Simulation summary

Task: estimate the GGA-PBE result for a sheet of Mo2ReS5Se (+0.8% biaxial strain in its plane).
Answer: mean distance to the nearest neighbour 2.415 Å, height between the outermost atoms 3.229 Å, shortest distance from Se to its first shell of neighbours 2.551 Å and longest distance from Se to its first shell of neighbours 2.553 Å

Task: estimate the GGA-PBE result for Ti3CN2 (P21/m) (-2% biaxial strain in the (001) plane).
Answer: longest distance from Ti to its first shell of neighbours 2.137 Å and strain normal to the (001) plane 1.177 %

Q: What does PET-OMat-S (machine-learned potential) give for NiCoFe2 (P4/mmm)?
A: The lowest optical phonon at the zone centre (negative if imaginary) is 181.4 cm⁻¹.

Task: estimate the GGA-PBE result for TiTaCo6 (P4/mmm).
Answer: lattice constant a 3.632 Å, lattice constant c 7.250 Å, density 10.11 g/cm³, mean distance to the nearest neighbour 2.550 Å, shortest distance from Ti to its first shell of neighbours 2.544 Å and longest distance from Ti to its first shell of neighbours 2.568 Å

Task: estimate the LDA result for Ni3Zr2Ba2O8 (I4/mmm).
Answer: net magnetic moment 0.00 μB/atom

Q: What does optB88-vdW give for 3R-MoS2 (R3m)?
A: The volume is 18.4 Å³/atom.
In the lab, it shows a volume of 17.73 Å³/atom (diffraction).

Task: estimate the PBE+D3(BJ) result for ordered CdSe0.5Te0.5 (P3m1).
Answer: lowest optical phonon at the zone centre (negative if imaginary) 26.04 cm⁻¹

Q: What does GGA-PBE give for TaTi (Cmmm) (+3% [100] uniaxial strain)?
A: The density of states within about 0.2 eV of the Fermi level is 1.783 states/eV per atom and the mean Fermi velocity is 3.553 10⁵ m/s.

Task: estimate the HSE result for ScMgS2I (I-4m2).
Answer: calculated smallest direct gap 3.296 eV

Task: estimate the GGA-PBEsol result for Al3Pt (R-3m).
Answer: calculated band gap 0.00 eV

Q: What does optB88-vdW give for W2O3Se3 (Cmm2) (at 1 GPa)?
A: The calculated band gap is 0.00 eV.

Task: estimate the HSE06@PBE result for a freestanding sheet of SnBa3O4 (uniaxially strained by +2% along a shortest lattice vector, transverse dimensions unchanged) (remark: doubtful).
Answer: ionization energy 4.21 eV

Task: estimate the GW (G0W0@PBE) result for cubic ZnTe (-1.5% equibiaxial strain in (001)).
Answer: calculated band gap 1.99 eV
Measurements on unstrained ZnTe (cubic, F-43m) find a band gap of 2.26 eV (300 K).

Task: estimate the MACE-MPA-0 (machine-learned potential) result for Pb3HfTi2O9 (Pmm2).
Answer: lowest optical phonon at the zone centre (negative if imaginary) 32.50 cm⁻¹

Q: What does GGA-PBE give for ilmenite-type ZnGeO3 (R-3)?
A: The lattice constant a is 5.043 Å, the lattice constant c is 14.08 Å, the density is 5.974 g/cm³ and the mean distance to the nearest neighbour is 1.925 Å.
Experiment gives it a = 4.957, c = 13.86 Å (ilmenite type, high-pressure phase).

Task: estimate the GGA-PBEsol result for Sn2AlAgNa4 (C2/m).
Answer: shortest distance from Ag to its first shell of neighbours 2.762 Å and longest distance from Ag to its first shell of neighbours 2.777 Å